[rVV10] NbWS3Se in P1, Br substituting for Se (next to 2 Nb and 1 W), 1 in 4: DOS within ~0.4 eV of E_F = 0.424 states/eV per atom
[GGA-PBEsol] ScInGa3AlN6 in Cm: crystallographic density D_x = 5.395 g/cm^3, mean nearest-neighbour distance = 1.949 Å, lattice parameter a = 17.09 Å, unit cell dimension b = 3.258 Å, lattice constant c = 5.598 Å, ∠(a, c) of the conventional cell = 108.6 degrees
[PBE+U] magnesium titanium oxide (Mg2Ti3O8) in C2/m, (1 0 0) face, 4.9 Å thick (remark: doubtful: it includes the strain energy of another functional's geometry): surface energy γ = 0.91 J m-2
[PBE+D3(BJ)] MoTe2 in P21/m: lattice parameter a = 6.335 Å, unit cell dimension b = 3.470 Å, lattice constant c = 13.29 Å, crystallographic density D_x = 8.004 g/cm^3, mean nearest-neighbour distance = 2.729 Å, ∠(a, c) of the conventional cell = 94.02 degrees [experiment: a = 6.327, b = 3.475 Å (1T' monoclinic, XRD, on the paper's own axes), density = 7.67 g/cm³ (β, monoclinic)]
[HSE] indium gallium antimonide (In2GaSb3) in Imm2, (0 1 0) face, 13.8 Å thick: E_vac − E_VBM = 4.81 eV
[revPBE] CdSb in Pbca, (001) surface, 4.3 Å film: E_vac − E_VBM = 4.29 eV
[GGA-PBE] B2 ScCu in Pm-3m, (1 1 0) face, 18.5 Å thick: DOS within ~0.2 eV of E_F = 0.826 states/eV per atom
[GGA-PBEsol] GeSiO4 in Pc, (0 1 0) face, 7.1 Å thick: E_vac − E_VBM = 7.94 eV
[GGA-PBEsol] δ-HfN, (1 1 0) face, 4.8 Å thick (remark: doubtful): DOS within ~0.2 eV of E_F = 0.647 states/eV per atom
[HSE06@PBE] Cd3F2Br4 in I4/mmm: computed VBM–CBM gap = 2.99 eV
[SevenNet-l3i5 (machine-learned potential)] magnesium cadmium tin oxide (MgCdSn2O6) in R3, neutral native oxygen interstitial, 40-atom cell, chemical potentials of the pure elements: E_f = 1.81 eV
[LDA] CdMnSSe in R3m, (11-20) surface, 5.7 Å film (remark: not the ground state): WF = 4.54 eV
[GGA-PBEsol] alpha-ZrSi in Pnma, (010) surface, 3.8 Å film: DOS within ~0.2 eV of E_F = 0.619 states/eV per atom
[GGA-PBE] indium aluminum sulfide (InAlS3) in R-3, (10-10) face, 5.5 Å thick: EA = 4.62 eV
[WC] KMg4AsO3 in P-6m2: average volume per atom = 17.9 A^3/atom
[MACE-MPA-0+D3(BJ) (machine-learned potential)] berlinite (AlPO4): average volume per atom = 12.9 A^3/atom [experiment: volume = 12.89 Å³/atom (diffraction)]
[GGA-PBEsol] In4YGaAl6N12 in P1: lattice parameter a = 6.323 Å, unit cell dimension b = 6.594 Å, lattice constant c = 8.433 Å
[rev-vdW-DF2] GeAsSe in Pnna, sheet, 2 layers thick: E_vac − E_VBM = 5.75 eV
[SCAN] rhodium cadmium lead germanide (Rh2CdPbGe2) in Cm: DOS within ~0.4 eV of E_F = 0.483 states/eV per atom
[GGA-PBE] TiSiN2S in Cm: average volume per atom = 14.7 A^3/atom
[GGA-PBE] CdZnO2 in P3m1, (11-20) surface, 5.2 Å film: E_vac − E_VBM = 5.79 eV
[GGA-PBEsol] WGeSi, (100) film, thickness ~8 Å, V replacing the outermost Ge atoms: computed VBM–CBM gap = 0.00 eV
[HSE06@PBE] GeSi3 in C2/m, (0 0 1) face, H-terminated 6.7 Å slab: E_vac − E_VBM = 5.63 eV
[LDA] NiAgIn3 intermetallic in P3m1, (11-20) face, 7.0 Å thick: WF = 4.47 eV
[HSE06@PBE] rubidium oxide (Rb2O) in R-3m, (10-11) face, 7.3 Å thick: computed VBM–CBM gap = 1.67 eV
[PBE+U+D3(BJ)] Cu2InAlO4 in P-3m1, (10-10) surface, 8.1 Å film (remark: doubtful: it includes the strain energy of another functional's geometry): surface energy γ = 0.92 J m-2
[EAM (force field)] TiAl4 intermetallic in Immm, (0 0 1) face, 14.0 Å thick: surface energy γ = 0.96 J m-2
[LDA] Al2PN, sheet: EA = 3.83 eV
[GGA-PBE] TiP-type ZrAs: DOS within ~0.4 eV of E_F = 0.364 states/eV per atom
[GGA-PBEsol] post-perovskite CaIrO3, neutral calcium vacancy, supercell of 30 atoms (remark: doubtful): spin polarization ratio near the Fermi energy = -0.10 %, net magnetic moment of the simulation cell (spin only) = 0.988 μ_B, highest spin moment of any atom = 0.140 μ_B
[RPBE+D3] InAlPAs in R3m, (11-20) face, 6.2 Å thick (remark: doubtful: it includes the strain energy of another functional's geometry): surface energy γ = 0.74 J m-2
[GGA-PBE] scandium indium nitride (Sc4InN5) in I4/mmm, (1 1 0) face, 6.8 Å thick: computed VBM–CBM gap = 1.03 eV